At the r2SCAN level, CaZnGa₂Al in No. 119 shows a ΔEf of -0.4 eV per atom. According to AM05, Y5SbAs4 in Immm has a density of states N(E) averaged over approximately EF ± 0.2 eV of 0.130 states/eV per atom. According to r2SCAN, Bi₂Pd in No. 139 (remark: without LO-TO splitting) has a highest optical phonon frequency at Γ of 95 cm⁻¹. According to r2SCAN, Ta₄Cr₃ in No. 139 (on the lattice of Ta4Mo3) has a density of states N(E) averaged over approximately EF ± 0.2 eV of 1.350 states/eV per atom. According to r2SCAN+SOC, Zr₃Ti₃Si₂P in No. 189 has a density of states N(E) averaged over approximately EF ± 0.2 eV of 0.352 states/eV per atom. According to LDA, MoNi₂ in No. 191 has a cell volume per atom of 12 A^3/atom. At the r2SCAN level, InAgSe₂ in No. 10 shows a mass density of 6.363 g/cm^3, a mean distance to the closest neighbouring atom of 2.633 Å, a cell parameter a of 6.853 Å, a b-axis lattice constant of 4.019 Å, a lattice constant c of 7.216 Å and a ∠(a, c) of the conventional cell of 91.65 degrees. Measurements on InAgSe2 (chalcopyrite, I-42d) find a density of 5.81 g/cm³ (X-ray). At the revTPSS level, L10 VIr in P4/mmm (+0.5% biaxial strain in the (100) plane) shows a cell volume per atom of 14 A^3/atom. In experiments on unstrained VIr (P4/mmm), the volume is 14.00 Å³/atom (diffraction). According to PBEsol, GaAl₅N₆ in No. 157 has a CBM effective mass of 0.29 m₀. According to r2SCAN+rVV10+SOC, Sr₂PtAuZn₂Si₄ in No. 21 has a cell volume per atom of 19 A^3/atom. At the PBEsol level, Sc₂PbSnO₆ in No. 146 (+3% biaxial strain in the (0001) plane, other dimensions held) shows a calculated smallest valence-to-conduction band gap at the same k-point of 2.189 eV. According to HISS, MnSi₂ in No. 181 (remark: doubtful) has a cell volume per atom of 13 A^3/atom. At the MS0 level, Hf3NbCN3 in Pmmm shows a cell volume per atom of 11 A^3/atom. At the N12 level, Ga₅AlP₄Sb₂ in No. 25 shows a cell volume per atom of 22 A^3/atom. According to r2SCAN, rock-salt GaN in Fm-3m (+1% uniaxial strain along [001]) has a lowest optical-branch frequency at the BZ center (negative for an imaginary mode) of 210.7 cm⁻¹, a Tr(κL)/3 at 300 K of 11.29 W/m·K, a phonon thermal conductivity perpendicular to the c-axis at 300 K of 11.59 W/m·K, a lattice thermal conductivity κL along c at 300 K of 10.70 W/m·K and a lattice thermal conductivity (κxx + κyy + κzz)/3 at 300 K with one isotope per element of 11.36 W/m·K. In experiments on GaN (P63mc), the thermal conductivity is 2 W/(cm K), or 200 W/(m K) (single crystal, 1e+18 carriers per cm³, in the basal plane, 298 K, n-type, laser flash). In experiments on unstrained GaN (P63mc), the thermal conductivity is 220 W/(m K). In experiments on unstrained GaN (wurtzite, P63mc), the thermal conductivity is 225 W/(m K) (along c, low defect density, natural isotopes). At the PBEsol level, LaZnSi in P-6m2 (+3% biaxial strain in the (0001) plane) shows a lowest optical-branch frequency at the BZ center (negative for an imaginary mode) of 107.9 cm⁻¹. According to HSE06, Co₂NiAl in No. 123 (at 6 GPa) (remark: without LO-TO splitting) has a highest optical phonon frequency at Γ of 354 cm⁻¹. At the r2SCAN level, Ag₃CuS₂ in No. 166 shows a CBM effective mass of 0.40 m₀. According to MS0, In2Ga5AlN8 in P3m1 has a calculated band gap Eg of 0.5 eV. According to PET-OMat-S (machine-learned potential), HfNiGe₂ in No. 129 has a stiffness matrix element C44 of 85.87 GPa, an isotropic Poisson ratio (VRH) of 0.278, a polycrystalline longitudinal sound velocity of 4.651 km s⁻¹, a polycrystalline shear wave velocity of 2.579 km s⁻¹ and a Debye characteristic temperature from elastic data of 339.4 K. According to WC, Ti₄AlC₂S in No. 187 has a cell volume per atom of 13 A^3/atom. According to r2SCAN, YTiAl in No. 129 (on the lattice of YHfAl) has a phonon-induced electrical resistivity parallel to the basal plane at 300 K of 89.28 μΩ cm, a ρc (phonon-limited, 300 K) of 122.7 μΩ cm, an electron-phonon coupling constant λ of 0.446 and a mean free path of electrons at 300 K of 2.313 nm. At the WC level, BaPtCuZn in No. 160 (remark: doubtful) shows an average Fermi velocity of 4.670 10⁵ m/s. According to PET-OMat-S (machine-learned potential), LuInSe2 in R-3m has a G_VRH of 22.21 GPa, an isotropic Young's modulus in the Voigt–Reuss–Hill (VRH) scheme of 55.99 GPa, a stiffness matrix element C11 of 70.15 GPa, a stiffness matrix element C12 of 19.50 GPa, a stiffness matrix element C13 of 25.29 GPa and a stiffness matrix element C33 of 70.66 GPa.